Calculated properties

When Ca2NF (calcium nitride fluoride) (R-3m) is calculated with LDA, the calculated E_gap is 2.15 eV.
When AlMg6Si (P4/mmm) is calculated with HSE06 (remark: doubtful: it includes the strain energy of another functional's geometry), the ΔHf is 0.02 eV per atom.
We ran PBEsol on Al3AsGa3N5 (P3m1) and found that its mean density of states in a window of roughly ±0.4 eV centred on EF is 0.187 states/eV per atom.
When kotulskite (palladium monotelluride) is calculated with r2SCAN+D3(BJ)-ATM, the atomic volume is 21.5 Å³/atom. In the lab, it shows a volume of 21.17 Å³/atom (diffraction).
We ran HSE06 on WTi2Al (P42/mmc) (remark: doubtful: it includes the strain energy of another functional's geometry) and found that its ΔHf is -0.09 eV per atom.
We ran LDA on AlMg3Sc3Zn2 (P-62m) (remark: doubtful) and found that its mean density of states in a window of roughly ±0.2 eV centred on EF is 0.739 states/eV per atom.
We ran r2SCAN+rVV10 on AlHfSc (P4/nmm) and found that its atomic volume is 21.8 Å³/atom.
We ran SevenNet-0 (machine-learned potential) on O6Pb3Sn (R3) and found that its elastic Debye temperature θD is 165.4 K.
When ordered Mg0.5Cd0.5Sc (Fm-3m) is calculated with HSE03, the mean density of states in a window of roughly ±0.2 eV centred on EF is 0.787 states/eV per atom and the Fermi-surface average of vF is 3.156 10⁵ m/s.
When Al2B2GaSb5 (R3m) (uniaxially strained by -1% along [0001]) is calculated with r2SCAN, the lattice constant a is 4.111 Å, the unit-cell edge length c is 50.36 Å, the density is 5.098 g/cm3, the mean distance to the closest neighbouring atom is 2.443 Å, the min. Ga–1NN distance is 2.567 Å and the maximum first-shell bond length around gallium is 2.606 Å.
When Cd3HgSe4 (Pm-3m) is calculated with HSE03, the atomic volume is 23.2 Å³/atom.
When Pt3SSe4Te (P3m1) (+1% isotropic strain within the (0001) plane) is calculated with LDA, the mean density of states in a window of roughly ±0.2 eV centred on EF is 0.307 states/eV per atom.
When Ca2PbS3 (P-3m1) is calculated with B3PW91, the calculated Eg^dir is 3.279 eV.
We ran HSE06 on GaTiW6 (Amm2) and found that its calculated E_gap is 0.00 eV.
When Ba4Ge3O10 (I4/mmm) (+1.5% uniaxial strain along [110], other dimensions held) is calculated with PBEsol+D3, the calculated E_gap is 0.26 eV.
We ran SevenNet-0 (machine-learned potential) on O8PbSn3 (Pm) and found that its VRH shear modulus G is 43.88 GPa, its Hill-averaged Young's modulus is 114.5 GPa, its largest normal-mode wavenumber at the simulation cell's Brillouin-zone center is 595.8 1/cm, its mixing energy relative to PbO2 and SnO2 in the Pnma structure is 12.56 meV/atom, its isotropic Poisson ratio (VRH) is 0.305 and its aggregate compressional wave velocity VP is 4.542 km/s.
We ran PBEsol on Cd2HgSSe2 (P3m1) and found that its VRH shear modulus G is 15.40 GPa, its Hill-averaged Young's modulus is 42.22 GPa, its C11 is 80.01 GPa, its C12 is 44.01 GPa, its C13 is 38.96 GPa and its C33 is 85.24 GPa.
We ran optB86b-vdW on YPdAu4 (R3m) and found that its ΔHf is -0.54 eV per atom.
When Ge3O8Ti (Pmmm) (lattice parameters set to Ge3SiO8 values) is calculated with AK13, the calculated E_gap is 2.16 eV.
When S4WZr (Cm) is calculated with GFN1-xTB (tight binding) (remark: doubtful: it relaxed to a cell whose proportions differ from the given one's by over 8%), the lowest zone-centre optic mode frequency (negative when imaginary) is 95.82 1/cm.
We ran PBEsol on Cl6CsPbTl (P312) (remark: without LO-TO splitting) and found that its highest-frequency Γ mode without LO–TO splitting is 236 1/cm.
We ran r2SCAN on I6K2RbSc (R3) and found that its lowest zone-centre optic mode frequency (negative when imaginary) is 29.24 1/cm.
When ZrRu2Si (Fm-3m) is calculated with PBEsol (remark: without LO-TO splitting), the highest-frequency Γ mode without LO–TO splitting is 260 1/cm.
We ran PET-OMat-S (machine-learned potential) on wurtzite zinc telluride (+2.4% isotropic strain within the (0001) plane) and found that its strain energy per atom is 9.617 meV/atom and its half-trace of the in-plane stress tensor (compression negative) is 2.119 GPa.
We ran PBEsol on Co2Si (dicobalt silicide) (Fm-3m) (-1% isotropic strain within the (001) plane) and found that its magnetic moment is 0.17 μB per atom.
When Se2TaTe2W (P3m1) is calculated with r2SCAN+rVV10, the mean density of states in a window of roughly ±0.2 eV centred on EF is 0.475 states/eV per atom.
When BiCrF6 (R-3) is calculated with HSE06 (remark: doubtful: it relaxed to a cell whose proportions differ from the given one's by over 8%; without LO-TO splitting), the highest-frequency Γ mode without LO–TO splitting is 606 1/cm.
We ran vdW-DF3-opt1 on Hf2PbAs3 (P-4m2) and found that its mean density of states in a window of roughly ±0.4 eV centred on EF is 0.401 states/eV per atom.
When Ca2Au4ZnGaIn2 (C222) (on the lattice of Ba2Au4ZnGaIn2) is calculated with HISS, the calculated E_gap is 0.00 eV.
We ran PBEsol on BrLaO2Pb (I4mm) (-1% isotropic strain within the (001) plane) and found that its lowest zone-centre optic mode frequency (negative when imaginary) is 68.94 1/cm, its relative permittivity εr (electronic contribution, averaged over directions) is 5.155, its long-wavelength index of refraction (isotropic average) is 2.270 and its ne − no is -0.078.
We ran HISS on BiIn2LaTe4 (P2/m) (+1.2% isotropic strain within the (001) plane) and found that its atomic volume is 36.4 Å³/atom.
When FePt4Ni4 (I4/mmm) is calculated with r2SCAN, the polycrystalline transverse sound velocity is 2.592 km/s and the elastic Debye temperature θD is 367.1 K.